We ran PET-MAD-S 1.6+D3(BJ) (machine-learned potential) on Sn2TlNaAs4 (I-4) (at 3 GPa) and found that its atomic volume is 27.6 A^3/atom.

When Ga8TeSe7 (P3m1) (-1.6% isotropic strain within the (0001) plane) is calculated with PBE+D3(BJ), the atomic volume is 24.7 A^3/atom.

We ran DFT-LDA on TaVC2 (P-6m2) (+2% uniaxial strain along [0001]) and found that its atomic volume is 9.8 A^3/atom.

When titanium aluminium carbide 312 MAX phase is calculated with revPBE, the atomic volume is 13.0 A^3/atom.

We ran GGA-PBEsol on SnZn3O4 (P3m1) (at 2 GPa) and found that its atomic volume is 13.0 A^3/atom.

We ran GGA-PBE on α-quartz SiO2 (P3121) and found that its atomic volume is 13.4 A^3/atom. Experiment gives it a volume of 12.58 Å³/atom (298 K, diffraction).

We ran MACE-MPA-0 (machine-learned potential) on BiMnO3 (bismuth manganese trioxide) (P4mm) and found that its atomic volume is 12.8 A^3/atom.

When CdGeN2 (cadmium germanium nitride) (P21/c) is calculated with SevenNet-0 (machine-learned potential), the atomic volume is 14.5 A^3/atom.

We ran GGA-PBEsol on Cd5Se2Te3 (I-4m2) and found that its atomic volume is 31.7 A^3/atom.

When NiInO3 (P4mm) is calculated with PET-OMat-S (machine-learned potential) (remark: not the ground state), the atomic volume is 12.1 A^3/atom.

When AgP3 (Pm-3m) is calculated with PET-OMat-S (machine-learned potential), the atomic volume is 16.3 A^3/atom.

We ran PET-MAD-S 1.6 (machine-learned potential) on wurtz-stannite SnCdLi2S4 (+3.6% isotropic strain within the (001) plane) and found that its atomic volume is 23.9 A^3/atom. Measurements on unstrained SnCdLi2S4 (Pmn21) find a volume of 22.48 Å³/atom (296 K, diffraction).

We ran GGA-PBE on HfTiCN (P4/mmm) (+1% isotropic strain within the (001) plane) and found that its atomic volume is 11.2 A^3/atom.

When B2 MnNi (Pm-3m) (-2% isotropic strain within the (001) plane) is calculated with MEAM (force field), the atomic volume is 12.4 A^3/atom. Experiment gives unstrained MnNi (Pm-3m) a volume of 13.23 Å³/atom (diffraction).

When Sn2V (Fddd) is calculated with r2SCAN meta-GGA, the atomic volume is 20.1 A^3/atom. As measured, it has a volume of 20.24 Å³/atom (diffraction).

We ran r2SCAN meta-GGA on CdZn2Te3 (P3m1) and found that its atomic volume is 30.7 A^3/atom.

We ran SevenNet-0+D3(BJ) (machine-learned potential) on Cd3ZnS3Se (P1) (P1 configuration, 46% heteroatomic pairs) and found that its atomic volume is 24.5 A^3/atom.

We ran revPBE on chalcopyrite MgSnAs2 (I-42d) and found that its atomic volume is 29.9 A^3/atom.

We ran rSCAN on ScInCu2O4 (P-3m1) and found that its atomic volume is 13.2 A^3/atom.

We ran GGA-PBE on filled skutterudite Fe4LaP12 and found that its atomic volume is 14.1 A^3/atom. When it is measured, the volume is 14.13 Å³/atom (diffraction).

We ran revPBE on AlBP2 (P3m1) and found that its atomic volume is 16.4 A^3/atom.

When NiCo2Si6 (P-3m1) (at 16 GPa) is calculated with SevenNet-0 (machine-learned potential), the atomic volume is 12.0 A^3/atom.

We ran r2SCAN meta-GGA on GeBi2S2Te2 (Imm2) and found that its atomic volume is 30.6 A^3/atom.

When VTi4CN4 (Immm) is calculated with GFN1-xTB (tight binding), the atomic volume is 8.7 A^3/atom.